{"compound": "CaHfAsBr", "space_group": "Pmm2", "method": "PBE", "density of states within about 0.2 eV of the Fermi level [states/eV per atom]": 0.635, "mean Fermi velocity [10⁵ m/s]": 5.544}
{"compound": "TaPtS4", "space_group": "P2/m", "system": "at 1 GPa", "method": "LDA", "density of states within about 0.2 eV of the Fermi level [states/eV per atom]": 0.562}
{"compound": "cubic PdSi (palladium monosilicide)", "space_group": "Pm3̄m", "method": "r2SCAN", "density of states within about 0.2 eV of the Fermi level [states/eV per atom]": 0.320, "mean Fermi velocity [10⁵ m/s]": 9.764}
{"compound": "trigonal WSnS₄", "space_group": "P3m1", "system": "in the WSnSe₄ lattice", "method": "LDA", "density of states within about 0.2 eV of the Fermi level [states/eV per atom]": 0.304}
{"compound": "Cr3Te2Se", "space_group": "P-6m2", "system": "on the lattice of V3Te2Se", "method": "PBE", "density of states within about 0.2 eV of the Fermi level [states/eV per atom]": 0.611, "spin polarisation near the Fermi level [%]": 28.85, "largest spin moment on one atom [μB]": 4.133}
{"compound": "bcc beryllium", "method": "PBE", "remark": "doubtful", "density of states within about 0.2 eV of the Fermi level [states/eV per atom]": 0.123}
{"compound": "monoclinic HfPt₃Si₄", "space_group": "Pm", "system": "under uniaxial strain of +0.8% in the [100] direction", "method": "r2SCAN", "density of states within about 0.2 eV of the Fermi level [states/eV per atom]": 0.444, "energy relative to the unstrained cell [meV/atom]": 0.479, "uniaxial stress, positive in tension [GPa]": 1.139}
{"compound": "Ni", "space_group": "Fm-3m", "method": "PBEsol", "density of states within about 0.2 eV of the Fermi level [states/eV per atom]": 1.721, "mean Fermi velocity [10⁵ m/s]": 2.774, "spin polarisation near the Fermi level [%]": -79.17, "largest spin moment on one atom [μB]": 0.654, "measured": "ordered moment = 0.6 μB (for Ni, reduced to saturation at 0 K)"}